Computed values

Task: estimate the LDA result for Ca₂SnSe₂S in Imm2, No. 44 (+1.5% isotropic strain within the (001) plane).
Answer: average volume per atom 24.9 Å³ per atom

Q: What does optPBE-vdW give for WPt₂Se₄Te₂ in C2/m, No. 12?
A: The average volume per atom is 24.5 Å³ per atom.

Q: What does LDA give for Cs2K2ZnP2 in R-3m?
A: The average volume per atom is 35.0 Å³ per atom.

Task: estimate the r2SCAN result for Cd₂GeSiAs₄ in I-4, No. 82.
Answer: average volume per atom 24.6 Å³ per atom

Task: estimate the LDA result for MnFe₂In in Fm-3m, No. 225 (remark: not the ground state; doubtful).
Answer: average volume per atom 12.2 Å³ per atom

Q: What does r2SCAN give for Zn4STe3 in Cm?
A: The average volume per atom is 26.1 Å³ per atom.

Q: What does PET-OMat-S (machine-learned potential) give for Cu₂CdSiS₂Te₂ in C2, No. 5 (under uniaxial strain of +1% in the [001] direction)?
A: The average volume per atom is 23.8 Å³ per atom.

Q: What does LDA give for Hf₂Ir₂BiSb in P-4m2, No. 115?
A: The average volume per atom is 20.7 Å³ per atom.

Task: estimate the PBEsol result for RbY₂InS₄ in P-6m2, No. 187.
Answer: average volume per atom 25.4 Å³ per atom

Task: estimate the SCAN+rVV10 result for BaMg₄Pb₂Si in P4/mmm, No. 123.
Answer: average volume per atom 26.5 Å³ per atom

Task: estimate the r2SCAN result for Sc₃Zn₄Si₂ in P-62m, No. 189.
Answer: average volume per atom 16.4 Å³ per atom

Q: What does r²SCAN+D3(BJ) give for CuBO₂ in C2/c, No. 15?
A: The average volume per atom is 10.5 Å³ per atom.

Q: What does HSE06 give for stannite Ag₂CdSnSe₄?
A: The average volume per atom is 28.3 Å³ per atom.

When AgAsO3 (Pca21) is measured, the volume is 13.57 Å³/atom (diffraction).
Task: estimate the PBEsol result for AgAsO₃ in C2/m, No. 12.
Answer: average volume per atom 12.2 Å³ per atom

Q: What does SevenNet-0 (machine-learned potential) give for Al5Sb3As2 in Cm?
A: The average volume per atom is 27.2 Å³ per atom.

Q: What does PBEsol give for Cs2AgRhF6 in Fm-3m?
A: The average volume per atom is 16.9 Å³ per atom.

Task: estimate the SCAN result for D022 Pd₃In (2.5 GPa).
Answer: average volume per atom 15.6 Å³ per atom

Q: What does PBEsol give for GaAl₄N₂P₃ in I-4m2, No. 119?
A: The average volume per atom is 15.7 Å³ per atom.

Task: estimate the PET-OMAD-S (machine-learned potential) result for GaAlP₂ in P-4m2, No. 115 (-0.5% isotropic strain within the (001) plane).
Answer: average volume per atom 20.2 Å³ per atom

Task: estimate the PET-OMat-S (machine-learned potential) result for AgTaWMo in Cmm2, No. 35.
Answer: average volume per atom 16.8 Å³ per atom

Task: estimate the r2SCAN result for Ti2WPd in P4/mmm.
Answer: average volume per atom 15.7 Å³ per atom

Task: estimate the PBEsol result for InGa4AlSb6 in P3m1.
Answer: average volume per atom 29.6 Å³ per atom

Q: What does vdW-DF3-opt2 give for Cs₂PbF₆ in P-3m1, No. 164 (3 GPa)?
A: The average volume per atom is 17.9 Å³ per atom.

Q: What does SevenNet-0 (machine-learned potential) give for Na₃HF₂ in Immm, No. 71?
A: The average volume per atom is 13.3 Å³ per atom.

Q: What does PET-OMAD-S+D3(BJ) (machine-learned potential) give for ScGaAl₂N₄ in R3m, No. 160 (+1.5% isotropic strain within the (0001) plane)?
A: The average volume per atom is 11.6 Å³ per atom.

Q: What does r2SCAN give for BaZn2N2 in P-3m1?
A: The average volume per atom is 14.7 Å³ per atom.

Task: estimate the PET-MAD-S 1.6+D3(BJ) (machine-learned potential) result for Sc₄Se₃STe₂ in C2, No. 5 (+1% isotropic strain within the (010) plane).
Answer: average volume per atom 26.3 Å³ per atom

Task: estimate the PBEsol result for RuNiZnGa in F-43m, No. 216.
Answer: average volume per atom 12.5 Å³ per atom

Q: What does rVV10 give for RhClIBr in C2?
A: The average volume per atom is 27.9 Å³ per atom.

Task: estimate the LDA result for rock salt magnesium selenide in Fm-3m, No. 225 (under uniaxial strain of -3% in the [111] direction).
Answer: average volume per atom 19.8 Å³ per atom

Q: What does LDA give for NaHgPS4 in I-4?
A: The average volume per atom is 25.1 Å³ per atom.

Q: What does mBEEF give for TiNb₂WN₄ in Pmm2, No. 25?
A: The average volume per atom is 10.1 Å³ per atom.